Au7Mg12Ca2 (P-6) was studied in r2SCAN, where its calculated band gap Eg equals 0.00 eV.
NiFeY2C (P4/mmm) was studied in HSE06, where its calculated band gap Eg equals 0.00 eV.
Within r²SCAN+U, VEuF6 (R-3) is found to have a calculated band gap Eg of 0.00 eV.
Within HSE06, MgPSe2S (C2/m) is found to have a calculated band gap Eg of 3.13 eV.
Within HSE06, PbC12N4H10Br2 (P-1) is found to have a calculated band gap Eg of 2.49 eV.
CeNCl (R-3m) was studied in HSE06, where its calculated band gap Eg equals 2.19 eV.
TaO2 (Pbca) was studied in GW (G0W0@HSE06), where its calculated band gap Eg equals 0.69 eV. Experimentally, TaO2 (P42/mnm) has a band gap of 0.3 eV (film, spectroscopic ellipsometry).
In2TiO5 (Pnma) was studied in GW (G0W0@r²SCAN), where its calculated band gap Eg equals 3.80 eV.
barium tetrafluoroborate (C2/m) was studied in GW (G0W0@r²SCAN), where its calculated band gap Eg equals 13.59 eV.
InTi4Te8 (R3m) was studied in r²SCAN+rVV10, where its calculated band gap Eg equals 0.14 eV.
LaCuHf2N4 (Cmcm) was studied in HSE06, where its calculated band gap Eg equals 1.01 eV.
NaAlO2 (P41212) was studied in HSE06, where its calculated band gap Eg equals 5.46 eV.